DFT results

When Li2CdSnSeSTe2 [Cm, monoclinic] is calculated with PBEsol, the softest optical mode frequency at q = 0 (negative if unstable) is 40.39 cm-1.
When La2RhAu intermetallic [Amm2, orthorhombic] is calculated with PBEsol, the formation enthalpy is -0.73 eV/atom.
When Sr3CaSO3 [Amm2] is calculated with DSH, the calculated bandgap energy is 5.12 eV.
We ran PBEsol on InGa2AlP4 [Amm2] (remark: without LO-TO splitting) and found that its top zone-centre optical mode is 413 cm-1.
When Cu3AuZn4 intermetallic [P4/mmm, tetragonal] is calculated with r²SCAN+SOC, the density of states within about 0.2 eV of the Fermi energy is 0.242 states/eV per atom.
We ran WC on C40 vanadium disilicide [P6_222, hexagonal] (under biaxial strain of -1% in the (11-20) plane) and found that its density of states within about 0.2 eV of the Fermi energy is 0.565 states/eV per atom.
We ran HSE06 on Cd3In3P3Se2S [Cm, monoclinic] (1 GPa) and found that its calculated direct band gap is 1.495 eV.
We ran PBEsol on lithium stannate [Cmmm, orthorhombic] and found that its θD from elastic constants is 444.9 K.
We ran HSE06 on TaIrSi (tantalum iridium silicide) [F-43m, cubic] and found that its mean atomic volume is 17.1 Å3/atom. Measurements on TaIrSi (Pnma) find a volume of 14.64 Å³/atom (diffraction).
When LiYPdGe (lithium yttrium palladium germanide) [F-43m, cubic] is calculated with BEEF-vdW, the bulk modulus is 83 GPa.
We ran WC on Sr4Bi2O (strontium bismuth oxide) [I4mm, tetragonal] and found that its calculated direct band gap is 0.921 eV.
When BaAgAl6 intermetallic [P4/mmm, tetragonal] is calculated with AM05, the density of states within about 0.2 eV of the Fermi energy is 0.290 states/eV per atom.
We ran HSE06 on zinc-blende cadmium sulphide [F-43m, cubic] (uniaxial strain ∥ [001]: +1%) and found that its calculated direct band gap is 1.880 eV. Experimentally, unstrained CdS (sphalerite, F-43m) has a band gap of 2.4 eV.
When YTlSe2 (yttrium thallium selenide) [P6_3/mmc, hexagonal] (under biaxial strain of -2% in the (0001) plane) is calculated with r2SCAN, the strain perpendicular to the (0001) plane is 1.372 %.
We ran r²SCAN+rVV10 on ZrWCoSi2 (zirconium tungsten cobalt silicide) [I-4m2, tetragonal] and found that its mean atomic volume is 15.1 Å3/atom.
When SrMgAgSn2 intermetallic [I-4m2, tetragonal] (uniaxial strain ∥ [001]: -3%) is calculated with PBEsol, the density of states within about 0.2 eV of the Fermi energy is 0.225 states/eV per atom and the stress along the uniaxial loading direction (positive for tension) is -2.340 GPa.
When BaAuZn2 [R-3m] is calculated with HSE06 (remark: without LO-TO splitting), the top zone-centre optical mode is 159 cm-1.
We ran r²SCAN+D3(BJ) on Al4Se3S3 [Cm, monoclinic] (uniaxial strain ∥ [001]: -1%) and found that its mean atomic volume is 21.0 Å3/atom.
When LaNi2SbAs [Cmcm] is calculated with HISS, the mean atomic volume is 18.4 Å3/atom.
When Ga3AlAsSb2P [Pm] is calculated with LDA (remark: doubtful), the average electron effective mass is 0.15 m₀.
When Zr3C2P [P6_3/mmc, hexagonal] is calculated with PBEsol, the density of states within about 0.4 eV of the Fermi energy is 0.298 states/eV per atom, the Hill-averaged shear modulus GH is 132.7 GPa, the Hill Young's modulus EH is 326.0 GPa, the elastic modulus C11 is 342.3 GPa, the elastic modulus C12 is 113.8 GPa and the elastic modulus C13 is 128.9 GPa.
When MgZnO2 [P-4m2] is calculated with r2SCAN, the calculated bandgap energy is 2.51 eV. As measured, MgZnO2 (alloy, P63mc) has a band gap of 4.5 eV (film).
When CoPt2Pd2 [I4mm] (on the lattice of CoPt2Ni2) is calculated with PBEsol, the average nearest-neighbor distance is 2.539 Å and the average nearest-neighbor distance at the 12-coordinate Pd site is 2.620 Å.
We ran HSE06+D3 on yellow mercury(II) iodide [Cmc2_1, orthorhombic] (1 GPa) and found that its softest optical mode frequency at q = 0 (negative if unstable) is 10.20 cm-1.